Computed values

zinc tin nitride (112̄0) surface in P3m1, No. 156, 3.4 Å thick / DFT (PBEsol) / ionization energy 5.5 eV
Cd₂MnS₃ (0 1 0) surface in Imm2, No. 44, 6.0 Å thick / DFT (PBE) / ionization energy 5.0 eV
Sb₂STe₂ in R3m, No. 160, isolated sheet, 2-layer / r²SCAN+rVV10 (remark: doubtful) / ionization energy 4.3 eV
Hf₄Se₄Te₃S in P3m1, No. 156, isolated sheet, 1L nanosheet / optB88-vdW (remark: doubtful) / ionization energy 5.2 eV
hafnium silicate (0 1 0) surface in Cmmm, No. 65, 6.5 Å thick / DFT (PBEsol) / ionization energy 7.3 eV
SrCa₂F₆ (1 0 0) surface in I4/mmm, No. 139, 5.9 Å thick / HSE06@PBE / ionization energy 8.2 eV
lanthanum trihydride (1 1 0) surface in Fm3̄m, No. 225, 7.8 Å thick / r2SCAN meta-GGA / ionization energy 3.1 eV
silver chloride, (110) surface slab, approximately 10 Å thick, with Cu on the outermost Ag sites / vdW-DF-cx / ionization energy 5.6 eV
alpha-zirconium nitride bromide, isolated sheet, 1L nanosheet / DFT-LDA / ionization energy 6.3 eV
Co₂AsI (112̄0) surface in P6̄m2, No. 187, 5.4 Å thick / r2SCAN meta-GGA / ionization energy 5.0 eV
CdBiS₂Br (1 0 0) surface in C2/m, No. 12, 13.2 Å thick / DFT (PBE) / ionization energy 5.1 eV
VReS₄, isolated sheet / MS2 / ionization energy 5.8 eV
MgCdZn₂O₄ (0 1 0) surface in Amm2, No. 38, 7.9 Å thick / PBE+D3 / ionization energy 5.5 eV
BaSrO2 in P4/mmm, (110) surface, 5.4 Å film / PBE+D4 / ionization energy 2.8 eV
orthorhombic tridymite (silica) in C222₁, No. 20, (1 1 0) surface, 4.4 Å thick / DFT-LDA / ionization energy 8.7 eV; vs measured: SiO2 (amorphous): ionisation energy = 9.4 eV
LiCuS (1 0 1) surface in P4₂/mmc, No. 131, 12.7 Å thick / PBE+D3 / ionization energy 3.5 eV
Cd₂ZnTe₃ (1 0 0) surface in I4̄m2, No. 119, 6.8 Å thick / PBE+D3(BJ) / ionization energy 5.2 eV
cesium platinum iodide (1 1 1) surface in Fm3̄m, No. 225, 13.0 Å thick / DFT (PBEsol) / ionization energy 5.4 eV
GeSiO4 in Cmmm, (010) surface, 6.1 Å film / HSE06@PBE / ionization energy 9.3 eV
TeSeO₆ in C2, No. 5, isolated sheet, 1L nanosheet / r²SCAN+D3(BJ) / ionization energy 9.6 eV
Al2O3, (0001) film, about 13 Å thick, with In for the outermost Al / r2SCAN meta-GGA / ionization energy 4.6 eV
LuTlPI in R3m, No. 160, isolated sheet, 1L nanosheet / DFT (PBEsol) (remark: doubtful) / ionization energy 5.3 eV
copper indium diselenide (112̄0) surface in P3m1, No. 156, 4.1 Å thick / DFT (PBE) / ionization energy 5.0 eV; vs measured: CuInSe2 (I-42d): ionisation energy = 5.65 eV (single crystal, (011) face, photoelectron spectroscopy)
GaTeCl in Pnnm, No. 58, isolated sheet, 3-layer / PBE+D3 / ionization energy 6.5 eV